- B2 Co3 Hf1 [P6/mmm]: r²SCAN bulk modulus K 273 GPa
- Nb2 Pt1 Zr2 [I4/mmm]: r²SCAN bulk modulus K 157 GPa
- Sc2Mg2Ag [I4/mmm]: r²SCAN bulk modulus K 57 GPa
- O8 Sc2 V3 [C2/m]: r²SCAN bulk modulus K 189 GPa
- C4 Ta1 V5 [C2/m]: r²SCAN bulk modulus K 244 GPa
- K2Cu3Ge5O14 [P-1]: r2SCAN+U bulk modulus K 62 GPa
- Au1 Pd1 Pr1 [C2/m]: r²SCAN bulk modulus K 96 GPa
- Au1 Dy1 Ge1 [P6₃mc]: r²SCAN bulk modulus K 104 GPa
- Ca2InTaO6 [P21/c]: r²SCAN bulk modulus K 165 GPa
- In4 K2 O7 [P3̄1m]: r²SCAN bulk modulus K 95 GPa
- Mo1 N1 Zr1 [P4/nmm]: r²SCAN bulk modulus K 257 GPa
- 1T-NbSe₂ [P3̄m1]: r2SCAN+rVV10 bulk modulus K 44 GPa; vs experimental value: NbSe2 (P63/mmc): bulk modulus = 41 GPa
- ordered CaSe₀.₅S₀.₅ [I4̄2d]: r2SCAN+rVV10 bulk modulus K 39 GPa
- As1 La5 Pb2 [Pbam]: r2SCAN+rVV10 bulk modulus K 51 GPa
- Cu3ScO6 [C2/m]: r²SCAN bulk modulus K 89 GPa
- P2 S8 Zn3 [P4̄n2]: r²SCAN bulk modulus K 41 GPa
- As8 Cu1 Hg8 P7 [Cm]: r2SCAN+rVV10 bulk modulus K 34 GPa
- Al6 W1 Zr1 [C2/m]: r²SCAN bulk modulus K 133 GPa
- Pd15 Se32 V1 [P1̄]: r²SCAN bulk modulus K 54 GPa
- Au1 Ca1 La1 Si3 [P6/mmm]: r²SCAN bulk modulus K 83 GPa
- Ir2 Mn1 [Cm]: r²SCAN bulk modulus K 252 GPa
- Cd3 Sr5 [I4/mcm]: r²SCAN bulk modulus K 21 GPa
- Ca2 O4 Si1 [Imma]: r2SCAN+rVV10 bulk modulus K 138 GPa; vs experimental value: Ca2 O4 Si1 (P21/c): bulk modulus = 103 GPa (powder)
- Co1 Nb1 O4 [C2/m]: r²SCAN bulk modulus K 195 GPa